Calculated properties

At the r²SCAN level, VTlRb2O4 (space group Imm2) shows a volume of 20.3 Å³/atom.
According to r²SCAN, CuCa2O2Br2 (space group I4/mmm) has a volume of 19.0 Å³/atom. In experiments on it, the volume is 18.52 Å³/atom (diffraction).
According to GGA-PBE, YbLiAs (space group P63/mmc) has a volume of 20.0 Å³/atom.
According to r²SCAN+U, RuNiLaSrO6 (space group R3) has a volume of 12.1 Å³/atom.
According to GGA-PBEsol, VBa2O3F3 (space group Cm) has a volume of 14.5 Å³/atom.
According to r²SCAN, Ni4HfSi2 (space group P42/mnm) has a volume of 12.3 Å³/atom.
At the r²SCAN level, NaMnGe (space group P63/mmc) shows a volume of 18.4 Å³/atom.
According to r²SCAN, Mn8ScGe4 (space group P6/mmm) has a volume of 14.2 Å³/atom.